First-principles data

At the HSE level, PbMg2H6 [P4/mmm] shows a calculated Eg of 2.1 eV. At the PBEsol+DMFT level, MnTe [P63mc] (fixed CdTe cell) shows a long-time d-shell moment in the paramagnet (maximum over sites) of 4.854 Bohr magnetons and a largest unscreened (instantaneous) d-shell local moment of 4.869 Bohr magnetons. According to AM05, YIrCoSi2 [I-4m2] has an E_f of -1.0 eV atom⁻¹. At the TM level, Y3AlN [Pm-3m] (biaxial ε∥ = +1.6%, (111) plane) shows a mean density of states in a window of roughly ±0.2 eV centred on EF of 0.419 states/eV per atom, an E(ε) − E(0) of 6.763 meV per atom and an average in-plane normal stress (+ tensile, − compressive) of 3.164 GPa. According to rVV10, TlF [P4/nmm] has a calculated Eg of 2.7 eV. According to GGA-PBEsol, chalcopyrite AgGaTe2 ([100]–[001] shear strain: +3.6%) has a minimum optical phonon frequency ω_min at the Γ point (imaginary modes negative) of 30.89 cm^-1. At the PET-OMat-S (machine-learned potential) level, LaYIrPd [F-43m] shows a minimum optical phonon frequency ω_min at the Γ point (imaginary modes negative) of 56.13 cm^-1. At the r²SCAN level, Cd4SbAsBr2 [I-4] shows an E_f of -0.5 eV atom⁻¹. At the GGA-PBEsol level, orthorhombic PtSi (biaxial ε∥ = +3%, (100) plane) shows a V/N of 15 Å³ per atom. Experiment gives unstrained PtSi (Pnma) a volume of 14.95 Å³/atom (diffraction). According to LAK, AlB2N3 [Imm2] (-0.5% uniaxial strain along [010]) has an E(ε) − E(0) of 0.431 meV per atom and a uniaxial stress (+ tensile, − compressive) of -3.099 GPa. At the r²SCAN level, zircon-type YVO4 shows a K0 of 141 GPa. In the lab, it shows a bulk modulus of 138 GPa. According to GGA-PBEsol, In3Al2PAs4 [R3m] has an orientationally averaged effective hole mass (harmonic average) of 0.100 m0. At the HSE level, RbBrF6 [R-3m] (+3% biaxial strain in the (10-10) plane, other dimensions held) shows a calculated Eg^dir of 5.407 eV, an E(ε) − E(0) of 2.520 meV per atom and an average in-plane normal stress (+ tensile, − compressive) of 0.686 GPa. According to r²SCAN, L12 ZrRh3 (biaxial ε∥ = +2.4%, (111) plane) (remark: without LO-TO splitting) has a highest phonon wavenumber at q = 0 (without LO–TO splitting) of 204 cm^-1. At the GGA-PBEsol level, Na2CaSnSTe3 [Cm] (biaxial ε∥ = +1%, (100) plane) shows a V/N of 37 Å³ per atom. According to BLYP, KTaO3 [Pm-3m] (+5.4% shear strain between [001] and [110]) has an E(ε) − E(0) of 11.92 meV per atom and a τ_shear of 5.303 GPa.